Computed values

As measured, bulk LaSO (Cmce) has a band gap of 2.56 eV (powder, diffuse reflectance). Calculations on the LaSO (110) surface [Cmce] (8.0 Å slab) with HSE06@PBE yield a computed bandgap energy of 3.02 eV.
With HSE06@PBE, we obtain for Sr2HfZrO6 [I4/m] a computed bandgap energy of 5.65 eV.
Calculations on the NbW (100) surface [Cmmm] (8.0 Å slab) with DFT (PBE) yield a computed bandgap energy of 0.00 eV.
Calculations on La3LuO6 [Cm] with r2SCAN meta-GGA yield a computed bandgap energy of 4.29 eV.
With HSE06@PBE, we obtain for BeZnSe2 [P3m1] a computed bandgap energy of 3.13 eV.
With DFT (PBEsol), we obtain for the NaBaP (10-10) surface [P-62m] (6.8 Å slab) a computed bandgap energy of 0.54 eV.
Calculations on the (100) surface of In2GaSb3 [I-4m2] (9.0 Å film) with DFT-LDA yield a computed bandgap energy of 0.49 eV.
With DFT (PBEsol), we obtain for the (010) surface of HfSnO4 [Cmmm] (13.6 Å film) a computed bandgap energy of 1.78 eV.
Calculations on the IrCu (11-20) surface [P-6m2] (6.6 Å slab) with DFT-LDA yield a computed bandgap energy of 0.00 eV.
Calculations on Li2Mo6P3Cl3 [Pm] with HSE06@PBE yield a computed bandgap energy of 0.24 eV.
In the lab, bulk CdS (hexagonal, P63mc) shows a band gap of 2.42 eV. With HSE06@PBE, we obtain for the wurtzite cadmium sulfide (11-20) surface [P63mc] (4.2 Å slab) a computed bandgap energy of 3.23 eV.
With PBEsol+D3, we obtain for a (10-10)-oriented film of aluminum arsenide (~14 Å thick, outermost As replaced by Sb) a computed bandgap energy of 0.65 eV.